Computed values

CaFeO3 (space group Pnma, orthorhombic), (121) surface plane by DFT (r2SCAN) -> r2SCAN-calculated energy of nondissociative adsorption of H2 -0.09 eV
HgMoN2 (space group P63mc, hexagonal) by r²SCAN+rVV10 -> net magnetic moment μ 0.00 μB per atom
Dy2Ta3Ge4 (space group Pnma, orthorhombic), (010) surface plane by DFT (r2SCAN) -> surface energy σ 1.55 J/m^2
Rh2Pd3 (space group R-3m, rhombohedral) by DFT (LDA) -> spin-fluctuation contribution μs to the electron-electron repulsion 0.35
CaRh4Bi12 (space group Im-3, cubic) by DFT (r2SCAN) -> mean E_vac for a set of vacancies 1.44 eV
Sr4Zr4O11 (space group Pm, monoclinic) by the study of doping limits (r²SCAN, against HSE06's band edges) -> n-type Fermi-level limit below EC 0.093 eV, p-type Fermi-level pinning energy above the valence-band maximum 0.20 eV
Hf2SnN MAX phase (space group P63/mmc) by r²SCANh -> theoretical density 12.27 g/cm^3, E_hull (compound itself excluded from the hull) 81 meV/atom
Ti2Si (space group I4/mcm, tetragonal), dilute-limit Mg incorporation by DFT (r2SCAN) -> solution energy of Mg 1.80 eV, solution enthalpy ΔH_sol of Mg at the solid solubility limit 1.80 eV, relaxation volume of the Mg solute 8.2 Å^3
NaNd(SeO4)2 (space group P-1, triclinic), (010) surface plane by DFT (r2SCAN) -> energy of adsorption of H2O at a metal or metalloid ion site -1.05 eV, energy of adsorption of NH3 at a metal or metalloid ion site -1.10 eV, adsorption energy difference (H2O minus NH3) at a metal or metalloid cation site 0.05 eV
Hf6C5N (space group C2/m, monoclinic), (131) surface plane by DFT-PBEsol -> surface energy σ 1.86 J/m^2
Ti2N (space group Cmcm, orthorhombic) by DFT-PBEsol -> theoretical density 4.88 g/cm^3, density of states at the Fermi level 0.73 per eV per atom [observed: Ti2N (P42/mnm): density = 4.91 g/cm³ (X-ray density)]
Nb3Ni (space group Pm-3n), (111) surface by DFT (r2SCAN) (remark: on (111), nearest to Nb and Ni) -> ΔE‡_diss(H2O*, r²SCAN) 0.31 eV, r2SCAN dissociative adsorption energy of H2O (adjacent fragments) -2.15 eV, ETS for H2O dissociation in r2SCAN -0.72 eV
LiCu24Al7 (space group Imm2, orthorhombic), dilute-limit Li incorporation by DFT (r2SCAN) -> dissolution energy of the dopant -0.01 eV, dopant solution energy at the solubility limit 0.08 eV, dopant relaxation volume -1.6 Å^3, Eb (solute–vacancy) 0.04 eV
NaPO3 (space group P-1, triclinic) by hybrid DFT (HSE06) -> theoretical minimum vertical gap between the valence and conduction bands 7.18 eV
Ca2Sb2O5 (space group P21/m, monoclinic), (100) surface plane by DFT (r2SCAN) -> surface energy σ 0.14 J/m^2
Ca2Zr3O8 (space group C2/m, monoclinic) by an optimally tuned hybrid with spin-orbit coupling -> theoretical energy gap 6.30 eV
Mg2Si2AsP3 (space group C2, monoclinic) by derived from HSE06, and from the study of doping limits (r²SCAN, against HSE06's band edges) -> separation of the n-type and p-type Fermi-level pinning energies 1.90 eV
Zn2AlO2N (space group Cmc21), (100) surface by r²SCAN+rVV10 -> E_vac − E_VBM 5.82 eV
SrGa4O7 (space group C2/c, monoclinic) by DFT (r2SCAN) -> formation enthalpy -2.30 eV atom⁻¹
Er4Pd3Cu (space group Pmm2, orthorhombic) by DFT (r2SCAN) -> theoretical density 10.31 g/cm^3, E_hull (compound itself excluded from the hull) -1 meV/atom, density of states at the Fermi level 0.59 per eV per atom
Sc3GaO6 (space group R-3) by hybrid DFT (HSE06) -> theoretical minimum vertical gap between the valence and conduction bands 6.37 eV
KLiSi2O5 (space group P21) by G0W0@r²SCAN -> theoretical Eg^QP (G₀W₀) 8.52 eV
Al4SiC4 (space group Pnma, orthorhombic) by the study of doping limits (r²SCAN, against HSE06's band edges) -> p-type Fermi-level pinning energy above the valence-band maximum 1.14 eV, n-type Fermi-level limit below EC 0.49 eV, larger of the n-type and p-type doping limits 1.14 eV
Ba3Sn5 (space group Cmcm, orthorhombic), (111) surface plane by the study of adsorption in HSE06 (starting from r²SCAN's structures) -> HSE06 ΔE_ads(H) -0.085 eV, HSE06 adsorption energy of CO -0.32 eV, HSE06 adsorption energy difference E_ads(H) − E_ads(CO) 0.24 eV
MnBe2 (space group P63/mmc, hexagonal) by DFT (r2SCAN) -> maximum atomic magnetic moment μ_max 3.08 Bohr magnetons, magnetization 0.00 T, magnitude of the spin polarization at the Fermi level 0.00 %, energy change from FM to the most stable non-FM ordering -226 meV per magnetic atom
Pd, treated as non-magnetic by DFT (r2SCAN) -> V/N 14.9 Å³/atom [observed: Pd (Fm-3m): volume = 14.71 Å³/atom (diffraction)]
CePd2Si2 (space group I4/mmm, tetragonal), (103) surface plane by DFT (r2SCAN) -> surface energy σ 1.28 J/m^2
RbAlO2 (space group Fd-3m) by DFT (r2SCAN) -> theoretical density 3.71 g/cm^3, E_hull (compound itself excluded from the hull) 22 meV/atom, cohesive energy 5.27 eV atom⁻¹
Bi2Mg4O9 (space group P-3c1, trigonal), (01-12) surface plane by band alignment in G0W0 (on r²SCAN's bands) -> quasiparticle ionisation energy (IE) from G_0W_0 7.97 eV, G0W0 electron affinity 4.60 eV
MnCo2Al4 (space group R-3m, rhombohedral), (0001) surface plane by DFT (r2SCAN) -> r²SCAN adsorption energy of C 2.67 eV, ΔE_ads(CH3) at the r²SCAN level 0.00 eV, ΔE(C*) − ΔE(CH3*) computed with r2SCAN 2.67 eV
YB4 (space group P4/mbm, tetragonal), (211) surface plane by DFT (r2SCAN) -> work function 4.28 eV [observed: YB4 (phase not stated): work function = 3.2 eV (1530 to 1890 K, Richardson value, powder cathode on Ta after conditioning, thermionic emission)]
PbB4O7 (space group Pmn21, orthorhombic) by DFT (r2SCAN) -> net magnetic moment μ 0.00 μB per atom